Calculated properties

TiZr3Pt4 [#47]
functional: DFT (PBEsol)
DOS near EF (about ±0.2 eV): 1.003 states/eV per atom

CaMnPH [P63mc], on the lattice of CaZnPH
functional: PBEsol+SOC
DOS near EF (about ±0.2 eV): 0.568 states/eV per atom
max. atomic spin moment ms: 3.529 μB
magnitude of the largest atomic orbital magnetic moment: 0.024 μB

RbYbS2 [#194]
functional: MACE-MPA-0 (machine-learned potential)
remark: doubtful: it relaxed to a cell whose proportions differ from the given one's by over 8%
V/N: 29.7 Å³ per atom
measured: RbYbS2 (R-3m): volume 26.11 Å³/atom (293 K, diffraction)

CoCu [#221]
functional: MS-B86bl
V/N: 11.1 Å³ per atom

Mg3Ga3Si2SbO14 [P321]
functional: DFT (PBEsol)
V/N: 11.1 Å³ per atom

Co3CuIn2 [P3m1]
functional: BEEF-vdW
magnetization M: 0.72 μB per atom

LaZnGa [#74]
functional: DFT (PBEsol)
heat of formation: -0.50 eV per atom

VS [Pnma]
functional: r2SCAN meta-GGA
lattice parameter a: 5.845 Å
cell length b: 3.209 Å
lattice constant c: 5.764 Å
ρ: 5.099 g/cm^3
average nearest-neighbour interatomic distance: 2.323 Å
shortest V–X distance (X in the first shell): 2.323 Å
measured: a = 5.854, b = 3.31, c = 5.825 Å (diffraction, on the paper's own axes); VS (phase not stated): density 4.89 g/cm³